AM05 run on Co5Pd (space group Amm2), +1.5% (001) biaxial strain finished: net magnetic moment = 1.45 μB/atom
CHGNet 0.3.0+D3(BJ) (machine-learned potential) run on InTe (space group P-6m2) (remark: doubtful: it relaxed to a cell whose proportions differ from the given one's by over 8%; without LO-TO splitting) finished: highest zone-center phonon frequency = 176 cm-1
DFT (PBE) run on orthorhombic NiGe, -0.75% (001) biaxial strain finished: density of states within about 0.2 eV of the Fermi level = 0.304 states/eV per atom, energy relative to the unstrained cell = 1.309 meV/atom, mean in-plane stress, positive in tension = -1.827 GPa
DFT (PBEsol) run on TaVN2 (space group P-6) finished: volume = 10.2 Å³/atom
DFT (LDA) run on InSe, freestanding sheet, ε_biax = +3% in plane finished: lowest optical phonon at the zone centre (negative if imaginary) = 36.83 cm⁻¹
DFT (PBE) run on RuCoIrPtSi8 (space group Pmm2), +1.2% biaxial strain in the (001) plane finished: density of states within about 0.4 eV of the Fermi level = 0.333 states/eV per atom
PBE+U run on LiNiVO4 (space group Cmcm), +1.8% shear, axes [010] and [100] finished: net magnetic moment = 0.29 μB/atom
DFT (r2SCAN) run on LiHgSi12 (space group P6/mmm) finished: density of states within about 0.4 eV of the Fermi level = 0.209 states/eV per atom
PBE0@PBE run on Al3PAs2 (space group P3m1) finished: calculated smallest direct gap = 3.570 eV
hybrid DFT (HSE06) run on SrCaPbTiO6 (space group I-4), -1.5% (001) biaxial strain (remark: doubtful: it includes the strain energy of another functional's geometry) finished: energy relative to the unstrained cell = 5.734 meV/atom
DFT (PBEsol) run on In3Al2P5 (space group I-4m2), +2% (001) biaxial strain finished: mean electron effective mass = 0.14 m_e
DFT (PBEsol) run on In3Al5N8 (space group Pm) finished: volume = 12.2 Å³/atom
DFT (PBEsol) run on orthorhombic perovskite MgGeO3, ε_biax = +1% in the (001) plane, all other strains zero finished: mean electron effective mass = 0.37 m_e
DFT (PBEsol) run on LiBiO3 (space group R-3c), under 8 GPa pressure finished: lattice constant a = 5.304 Å, lattice constant c = 13.85 Å, density = 7.790 g/cm³, mean distance to the nearest neighbour = 1.895 Å, shortest distance from Bi to its first shell of neighbours = 2.079 Å, longest distance from Bi to its first shell of neighbours = 2.079 Å
DFT (PBEsol) run on MgMn6Sn6 (space group P6/mmm) finished: largest spin moment on one atom = 2.284 μB; vs experiment: ordered moment 2.32 μB (powder, for Mn, 2 K, neutron diffraction)
MACE-MPA-0 (machine-learned potential) run on Sr2ZrNbO6 (space group P4/mmm) finished: lowest optical phonon at the zone centre (negative if imaginary) = -80.54 cm⁻¹
rigid-ion Morse (force field) run on TiSi2O6 (space group C2), -1.6% (001) biaxial strain finished: volume = 13.9 Å³/atom
PBE+D3(BJ) run on In2Sb2SeTe5 (space group Cm), cell parameters taken from Bi2Sb2SeTe5 (remark: doubtful) finished: density of states within about 0.2 eV of the Fermi level = 0.246 states/eV per atom
DFT (PBEsol) run on Mg5ZnO6 (space group Cmmm), +1% (001) biaxial strain finished: volume = 9.5 Å³/atom
DFT (PBEsol) run on ZrHfGeN (space group R3m), -1.5% uniaxial strain parallel to [0001] finished: lattice constant a = 3.261 Å, lattice constant c = 19.87 Å, density = 9.697 g/cm³, mean distance to the nearest neighbour = 2.373 Å, shortest distance from N to its first shell of neighbours = 2.205 Å, longest distance from N to its first shell of neighbours = 2.274 Å
MACE-MPA-0 (machine-learned potential) run on BaAl2ZrO6 (space group P4/mmm) finished: bulk modulus = 175 GPa
GFN1-xTB (tight binding) run on GeC7 (space group P-43m), +0.5% (001) biaxial strain finished: mean electron effective mass = 0.58 m_e
PET-OMAD-S (machine-learned potential) run on Sr2ScVO6 (space group P4/mmm) finished: elastic constant C44 = 71.85 GPa
PBE+U run on EuMnSiO4 (space group P212121) finished: lattice constant a = 5.716 Å, lattice constant b = 6.445 Å, lattice constant c = 10.76 Å